{"compound": "alpha-quartz SiO2", "space_group": "P3121", "system": "(0001) surface, 5.4 Å film", "experiment": "SiO2 (amorphous): ionisation energy 9.4 eV", "method": "r2SCAN meta-GGA", "ionization potential [eV]": 8.62}
{"compound": "rhombohedral GeBi₂Te₄", "space_group": "#160", "system": "Sb incorporated on the Bi sublattice (site 2 of 2), 1 out of 8", "method": "rSCAN", "remark": "doubtful: it includes the strain energy of another functional's geometry", "substitution energy [eV]": 0.32}
{"compound": "orthorhombic Hf₃Ti₃Cr₂N₈", "space_group": "#71", "method": "WC", "magnetic moment [μB/atom]": 0.32}
{"compound": "cubic ScAuGe", "space_group": "#216", "experiment": "ScAuGe (P63mc): volume 18.34 Å³/atom (diffraction)", "method": "r2SCAN meta-GGA", "volume [Å³/atom]": 20.2}
{"compound": "rhombohedral ordered Na₀.₅K₀.₅Cl", "space_group": "#166", "system": "(112̄0) surface plane, 4.3-Å-thick slab", "method": "DFT-LDA", "ionization potential [eV]": 6.44}
{"compound": "AlB2-type titanium diboride", "space_group": "#191", "system": "Sc incorporated on the Ti sublattice, 1 out of 8", "method": "DFT (PBEsol)", "density of states within about 0.4 eV of the Fermi level [states/eV per atom]": 0.127}
{"compound": "trigonal TaSiC₂", "space_group": "#156", "system": "P incorporated on the C sublattice (next to 4 Ta), 1 out of 16", "method": "DFT (PBEsol)", "density of states within about 0.4 eV of the Fermi level [states/eV per atom]": 0.260}
{"compound": "monoclinic Co₂GaAs", "space_group": "#4", "method": "SevenNet-l3i5 (machine-learned potential)", "formation energy [eV/atom]": -0.26}
{"compound": "monoclinic InGa₂Al₂As₅", "space_group": "#8", "system": "Zn incorporated on the Ga sublattice (site 1 of 2), 1 out of 6", "method": "DFT-LDA", "theoretical gap between filled and empty levels [eV]": 0.000}
{"compound": "wurtzite gallium(III) phosphide", "system": "(112̄0) surface plane, 7.8-Å-thick slab", "experiment": "GaP (F-43m): ionisation energy 6 eV (approximate)", "method": "HSE06@PBE", "ionization potential [eV]": 5.98}
{"compound": "LaH3", "space_group": "Fm-3m", "system": "(110) surface, 9.7 Å film", "method": "DFT (PBEsol)", "surface energy [J/m2]": 0.91}
{"compound": "Ti₂Te₂P", "system": "B incorporated on the P sublattice in a sheet, x_B = 25%", "method": "r2SCAN+rVV10", "work function [eV]": 5.13}
{"compound": "tetragonal HfAl", "space_group": "#123", "system": "neutral H in an interstitial position, 32-atom supercell, Al-rich conditions", "method": "r2SCAN meta-GGA", "formation energy [eV]": 0.00}
{"compound": "AuGa", "space_group": "Pnma", "method": "optB88-vdW", "remark": "doubtful: it includes the strain energy of another functional's geometry", "formation energy [eV/atom]": -0.23}
{"compound": "monoclinic TaAsP", "space_group": "#12", "system": "(010) surface plane, 10.0-Å-thick slab", "method": "DFT (PBEsol)", "theoretical band gap [eV]": 0.00}
{"compound": "orthorhombic ordered Sc₀.₇₅In₀.₂₅N", "space_group": "#47", "method": "DFT (PBE)", "volume [Å³/atom]": 12.0}